Simulation summary

We ran r2SCAN+rVV10 on In7Ge2P7 in R3m and found that its incompressibility is 69 GPa.
We ran r²SCAN on Li<sub>2</sub>CaSi in Fm-3m and found that its ΔH<sub>f</sub> is -0.37 eV atom⁻¹.
When Mn<sub>2</sub>TiO<sub>6</sub> in P4<sub>2</sub>/mnm (temperature: 300) is calculated with Boltzmann equation in r2SCAN+U (remark: without scattering by spins), the r2SCAN+U BTE lattice thermal conductivity κ<sub>lat</sub> at 300 K, averaged over x, y and z is 25.29 W/m-K, the lattice thermal conductivity along the least conductive direction at 300 K (BTE, r2SCAN+U) is 21.21 W/m-K and the ratio of maximum to minimum directional lattice thermal conductivity at 300 K from the Boltzmann transport equation with r2SCAN+U is 1.58.
We ran r²SCAN on Mg<sub>8</sub>Cu<sub>2</sub>AgIn<sub>3</sub> in Cmmm and found that its ΔH<sub>f</sub> is -0.02 eV atom⁻¹.
When In6S7 in P21/m is calculated with AMSET without the carriers' screening of phonons (r2SCAN's bands fitted to HSE06's, with spin-orbit coupling), the μ<sub>e</sub> (AMSET, 300 K) is 35 cm2/V·s, the peak n-type thermoelectric power factor S²σ at 300 K from AMSET is 3.6 μW/(cm K²), the n-type Seebeck coefficient S (10¹⁹ cm⁻³, 300 K, AMSET) is -201 uV/K, the peak dimensionless figure of merit for electron carriers at 300 K with an assumed phonon thermal conductivity κ<sub>ph</sub> is 0.09, the second-best-axis μ<sub>n</sub> at 300 K computed with AMSET is 35 cm2/V·s and the Fröhlich scattering rate for electrons in the pristine material at 300 K is 123.8 per ps.
When stishovite (SiO<sub>2</sub>) is calculated with HSE, the calculated band gap is 7.66 eV. In experiments on SiO2 (P42/mnm), the optical gap is 8.75 eV (single crystal, 290 K, optical absorption threshold).
When the (001) facet of Cu<sub>14</sub>ZnSi<sub>4</sub> in I-42d is calculated with r²SCAN, the work function Φ is 4.64 eV.
We ran Ziman's formula (on r2SCAN's electron-phonon coupling, with PBEsol's spin-orbit correction) on ordered Hf<sub>0.5</sub>Zr<sub>0.5</sub>C in R-3m (spin-orbit: if heavy) and found that its temperature coefficient of the phonon-limited resistivity at 300 K (r2SCAN, with any spin-orbit correction) is 0.508 % per K.
When CdFe<sub>2</sub>O<sub>4</sub> in Fd-3m (temperature: 300, grain: 50) is calculated with Boltzmann equation in PET-OMat, on a structure that the potential relaxed and DFT didn't, the κ<sub>C</sub>/(κ<sub>P</sub> + κ<sub>C</sub>) at 300 K (phonon BTE, ML potential) is 6.32 %, the four-phonon scattering fraction for heat-carrying phonons at 300 K (BTE, MLIP) is 4.3 %, the phonon mean free path at 50% cumulative lattice thermal conductivity at 300 K (BTE, machine-learning potential) is 59.8 nm, the κ<sub>lat</sub> (a axis, 300 K, MLIP-BTE) is 9.51 W/m-K, the BTE-calculated LTC along the b axis at 300 K using a machine-learning force field (MLFF) is 9.51 W/m-K and the c-axis κ<sub>lat</sub> at 300 K from Boltzmann transport with a machine-learned force field is 9.51 W/m-K.
When the (211) facet of Sr<sub>4</sub>Ga<sub>10</sub>Sn<sub>13</sub> in I-43m is calculated with GGA-PBEsol, the surface energy per unit area is 0.57 J/m².
We ran r²SCAN on AlNbO<sub>3</sub> in C2/m and found that its κ<sub>L</sub> along the highest-κ direction at 300 K (r2SCAN, BTE) is 67.95 W/m-K and its phonon thermal conductivity divided by linear expansion coefficient at 300 K from r2SCAN is 12.40 MW/m.
We ran HSE on Cs<sub>7</sub>NbBi<sub>2</sub>Sb<sub>2</sub> in Pmn2<sub>1</sub> and found that its calculated band gap is 1.25 eV.